CuTe2Cl (P21/c): calculated and measured properties

Volume. Calculations give 25.36 Å³/atom with PET-OMat-S+D3(BJ) (machine-learned potential), 25.71 Å³/atom with SevenNet-l3i5+D3(BJ) (machine-learned potential), 27.64 Å³/atom with r2SCAN+D4, 28.72 Å³/atom with r²SCAN, 27.24 Å³/atom with r2SCAN+rVV10, 30.79 Å³/atom with GGA-PBE, 25.99 Å³/atom with PBE+D3(BJ) and 27.08 Å³/atom with optB86b-vdW. Experiment gives 27.39 Å³/atom (diffraction).

Band gap. Calculations give 0.50 eV with PBE+D4, 1.19 eV with HSE, 0.62 eV with r2SCAN+rVV10, 1.18 eV with HSEsol, 1.20 eV with DD-r2SCANH with spin-orbit coupling, 0.50 eV with rev-vdW-DF2, 0.37 eV with PBE+D3, 0.43 eV with optB86b-vdW, 0.70 eV with GGA-PBE, 0.62 eV with r2SCAN+D4, 0.49 eV with PBE+D3(BJ), 1.18 eV with GLLB-SC, 0.48 eV with LDA and 0.72 eV with r²SCAN. Experiment gives 1.2 eV (optical gap, single crystal, 298 K, spectral reflectance).